monoclinic Pb3ZrTi2O9 (Pm); HSE06; theoretical widest gap near the Fermi level: 3.326 eV; theoretical gap between filled and empty levels: 3.326 eV
trigonal ordered MoSe1.5Te0.5 (P3m1); r2SCAN; theoretical widest gap near the Fermi level: 0.691 eV; theoretical gap between filled and empty levels: 0.691 eV; vs experiment: MoSe1.5Te0.5 (alloy, P63/mmc): optical gap 1.42 eV (1 layer, photoluminescence peak)